{"formula": "2H-SSeW", "sg": "P6_3mc, no. 186", "xc": "r²SCAN+rVV10", "calculated energy gap [eV]": 1.06, "measured": "SSeW (P3m1): optical gap 1.9 eV (film, 1 layer, 0 K, photoluminescence)"}
{"formula": "AgCl4Cs2", "sg": "P4/mmm, no. 123", "xc": "HSEsol", "calculated energy gap [eV]": 1.70}
{"formula": "Na5S4Tl", "sg": "Pmn2_1, no. 31", "xc": "HSE", "calculated energy gap [eV]": 2.60}
{"formula": "Ba2BeO3", "sg": "Cmc21", "xc": "r²SCAN", "calculated energy gap [eV]": 2.70}
{"formula": "BaO3Pt", "sg": "C2/m, no. 12", "xc": "HSE", "calculated energy gap [eV]": 3.53}
{"formula": "H3KLi2O3", "sg": "P2_1/m, no. 11", "xc": "HSE", "calculated energy gap [eV]": 6.62}
{"formula": "CrMn2Te3", "sg": "P6_322, no. 182", "xc": "r²SCAN+rVV10", "calculated energy gap [eV]": 0.00}
{"formula": "H6KNaPd2", "sg": "Fm-3m, no. 225", "xc": "r²SCAN", "calculated energy gap [eV]": 0.00}